DFT results

- WZrO5 (No. 6), (001)-plane biaxial strain: +2%, cell clamped out of plane: r2SCAN meta-GGA directional harmonic mean hole mass ⟨1/m_h*⟩⁻¹ 2.056 m_0, average of the two in-plane principal stresses (tension taken as positive) 6.864 GPa
- NbZr2HfO8 (No. 38), in the unit cell of HfZr2GeO8: PW91 (remark: doubtful) N(E) within ~0.4 eV of E_F 0.298 states/eV per atom
- CuCoTe3 (No. 12), (001)-plane biaxial strain: +2%, cell clamped out of plane: rev-vdW-DF2 net magnetization 0.13 μB per atom
- NbTaO5 (No. 10), (100)-plane biaxial strain: -0.5%: r2SCAN meta-GGA directional harmonic mean hole mass ⟨1/m_h*⟩⁻¹ 1.708 m_0, E_strained − E_unstrained 0.776 meV atom⁻¹, average of the two in-plane principal stresses (tension taken as positive) -1.685 GPa
- Ca2BaF6 (No. 164): rev-vdW-DF2 theoretical minimum vertical band gap 6.696 eV
- FeMnCaP2 (No. 119), (001)-plane biaxial strain: -2%: r2SCAN meta-GGA N(E) within ~0.2 eV of E_F 0.838 states/eV per atom
- CdTe, (110)-plane biaxial strain: +0.5%: GW (G0W0@PBE) theoretical band gap E_g 1.41 eV [expt.: unstrained CdTe (zincblende, F-43m): band gap 1.43 eV (298 K)]
- ordered Ge0.25Si0.75 (No. 156), (10-10)-plane biaxial strain: +1%: DFT (PBE) lowest zone-centre optic mode frequency (negative when imaginary) 88.90 1/cm
- SnTlKF6 (No. 156): DFT (PBEsol) formation energy per atom -2.51 eV atom⁻¹
- Hf3TiS8 (P2/m), +1.5% biaxial strain in the (001) plane: PBE+D3(BJ) longest Hf–neighbour distance in the first coordination sphere 2.543 Å, ε_⊥ (normal to the (001) plane) -0.600 %
- BiTaSe4 (Cm): optB88-vdW N(E) within ~0.2 eV of E_F 0.343 states/eV per atom
- Sn5ZnO6 (No. 99): HSE06@PBE theoretical minimum vertical band gap 2.153 eV
- PbAgPt (No. 74), [010], [100] shear strain component = +2.25%: DFT-LDA N(E) within ~0.2 eV of E_F 0.644 states/eV per atom, E_strained − E_unstrained 0.578 meV atom⁻¹, τ 0.420 GPa
- MnPr2SrO5 (No. 140): PBE+U mean atomic volume 15.2 Å³ per atom
- BAlAsSb (No. 156): DFT (PBE) mean atomic volume 21.0 Å³ per atom
- In6PtGe2O9 (Fm-3m): DFT (PBE) mean atomic volume 14.8 Å³ per atom [expt.: volume 14.14 Å³/atom (293 K, diffraction)]
- Ruddlesden-Popper SnSr2O4 (No. 139), (100)-plane biaxial strain: +2.4%, cell clamped out of plane: DFT (PBE) m_e* 0.33 m_0
- FeBi2AlO6 (No. 146), in the unit cell of ScBi2FeO6: r2SCAN meta-GGA largest local spin magnetic moment μ_spin 4.084 μB
- Cd3STe2 (No. 8), (001)-plane biaxial strain: +2.4%: r2SCAN meta-GGA longest S–neighbour distance in the first coordination sphere 2.678 Å, ε_⊥ (normal to the (001) plane) -2.073 %
- Al3AuCo (No. 156), uniaxial strain ∥ [0001]: -1%: MACE-MPA-0 (machine-learned potential) E_strained − E_unstrained 1.072 meV atom⁻¹, uniaxial stress (tension positive) -2.275 GPa
- La2CaSe4 (No. 122): DFT (PBEsol) c13 36.91 GPa, c33 113.9 GPa, c44 30.29 GPa, Poisson's ratio (Voigt–Reuss–Hill average) 0.267, speed of sound (longitudinal, polycrystalline) 4.310 km s⁻¹, v_t (polycrystal) 2.431 km s⁻¹
- TiBaS2H2 (No. 25), in the unit cell of BaTiSe2H2: GLLB-SC (remark: doubtful) m_e* 1.07 m_0
- AlGaIn2N4 (No. 6): HSE06@PBE theoretical minimum vertical band gap 1.586 eV
- AgNaCl2 (R-3m): DFT (PBEsol) mean atomic volume 21.1 Å³ per atom
- ordered MnSi0.5Ge0.5 (No. 4): MACE-MPA-0 (machine-learned potential) mean atomic volume 12.6 Å³ per atom
- TiSiN2O (No. 4), (001)-plane biaxial strain: +4.5%, cell clamped out of plane: MS2 theoretical band gap E_g 2.42 eV
- ordered Sn0.5Ge0.5Se (No. 166): HSE06 hybrid DFT (remark: doubtful: the step to a band edge, which was taken from another method's bands, may not hold here) theoretical band gap E_g 0.00 eV
- PtRhMo2 (No. 25), (100)-plane biaxial strain: +1.6%, cell clamped out of plane: MACE-MPA-0 (machine-learned potential) E_strained − E_unstrained 13.55 meV atom⁻¹, average of the two in-plane principal stresses (tension taken as positive) 8.560 GPa
- SnZnO2 (No. 99): PBE+D3(BJ) (remark: without LO-TO splitting) highest optical phonon frequency at Γ 515 1/cm
- VS2, two-dimensional structure, in the unit cell of NbS2: DFT (PBE) CBM depth below vacuum 5.87 eV
- CuCo3Te4 (No. 10): DFT (PBE) mean bond length between the Cu site and its 8 nearest neighbours 2.732 Å
- Mn4CuFeO8 (No. 216): DFT (PBEsol) (remark: not the ground state) mean atomic volume 9.6 Å³ per atom